Computed values

Within DFT (LDA), Y₂ScIn₃Se₆ [#12] is found to have a hole conductivity effective mass (directional harmonic mean) of 0.200 m_0.
MnAlF₅ [#71] (+0.8% biaxial strain parallel to (100)) was studied in r2SCAN+rVV10, where its largest atomic spin magnetic moment equals 4.376 μB, its strain energy Es equals 1.173 meV atom⁻¹ and its direction-averaged in-plane stress σip (positive for tension) equals 1.915 GPa. In experiments on unstrained MnAlF5 (phase not stated), the ordered moment is 4.05 μB (for Mn, 1.2 K).
Within DFT (r2SCAN), MgSO₄ [#63] (remark: without LO-TO splitting) is found to have a highest Γ-point phonon frequency of 1244 cm⁻¹. As measured, MgSO4 (Pnma) has a highest zone-centre phonon of 1256 cm⁻¹ (powder, Raman spectroscopy).
Ni2CuGa [I4/mmm] was studied in MS2 (remark: doubtful: it includes the strain energy of another functional's geometry), where its formation energy per atom equals -0.3 eV atom⁻¹.
L12 Pt₃Ag [#221] (+2.4% biaxial strain in (001), no Poisson relaxation) was studied in hybrid DFT (HSE06), where its lowest ω_opt(Γ) (< 0 if imaginary) equals 106.4 cm⁻¹.
InGaAlP3 [P3m1] (+0.5% biaxial strain in the (0001) plane) was studied in DFT (r2SCAN), where its strain energy Es equals 0.615 meV atom⁻¹ and its direction-averaged in-plane stress σip (positive for tension) equals 0.874 GPa.
Within rMS-RPBEl, Rh₄Sn₃Pb₅ [#215] is found to have an average volume per atom of 23 Å^3/atom.
Al₃TaO₇ [#20] was studied in r2SCAN+rVV10, where its average volume per atom equals 10 Å^3/atom.
Tl₂CdZnF₆ [#123] (+1.2% biaxial strain parallel to (001)) was studied in DFT (r2SCAN) (remark: without LO-TO splitting), where its highest Γ-point phonon frequency equals 477 cm⁻¹.
HfIr₂Si₂ [#139] was studied in PET-OMat-S (machine-learned potential), where its incompressibility equals 207 GPa.
Within DFT-PBEsol, Ga₂SSe₂ [#8] (remark: doubtful) is found to have a static dielectric constant κ of 11.
Rb2PdO2 [Immm] was studied in PBEsol+DMFT, where its maximum long-time d-shell magnetic moment in the paramagnetic phase equals 0.030 μB and its highest instantaneous on-site magnetic moment of the d electrons equals 0.834 μB.
Within MACE-MPA-0 (machine-learned potential), RuCd₂ [#123] (remark: without LO-TO splitting) is found to have a highest Γ-point phonon frequency of 197 cm⁻¹.
Within DFT-PBEsol, AgMg₂BO₄ [#121] (remark: without LO-TO splitting) is found to have a highest Γ-point phonon frequency of 860 cm⁻¹.
Ti₈Fe₂ZnCd [#139] (uniaxially strained by +0.75% along [001]) was studied in PET-OMat-S (machine-learned potential), where its lowest ω_opt(Γ) (< 0 if imaginary) equals 98.27 cm⁻¹.
Within DFT-PBEsol, AgSbF₄ [#123] is found to have a theoretical energy band gap of 1.7 eV.